DFT results

Q: What does HISS give for B2 FeAl (remark: doubtful: this method may have relaxed the cell to another structure than the given one)?
A: The volume is 13.3 Å³ per atom.
Measurements on it find a volume of 12.32 Å³/atom (diffraction).

Q: What does vdW-DF-cx give for ZrGeO<sub>4</sub> in Cmmm (at 4 GPa)?
A: The volume is 11.2 Å³ per atom.
In the lab, ZrGeO4 (I41/a) at ambient pressure shows a volume of 10.41 Å³/atom (diffraction).

Task: estimate the rev-vdW-DF2 result for chalcopyrite LiGaSe<sub>2</sub>.
Answer: volume 23.8 Å³ per atom
As measured, LiGaSe2 (Pna21) has a volume of 22.98 Å³/atom (diffraction).

Q: What does r2SCAN+rVV10 give for PNbO<sub>4</sub> in I4<sub>1</sub>/a?
A: The volume is 9.6 Å³ per atom.